Ba2MnS3 (Pnma): theory against experiment

### Volume
| source | value | notes |
|---|---|---|
| r²SCAN | 27.34 Å³/atom | calculated |
| r2SCAN+rVV10 | 26.85 Å³/atom | calculated |
| measured | 26.93 Å³/atom | diffraction |

### Curie-Weiss temperature
| source | value | notes |
|---|---|---|
| r²SCAN | -210 K | calculated |
| measured | -210 K | K2AgI3 type, Curie-Weiss fit above 300 K, magnetic susceptibility |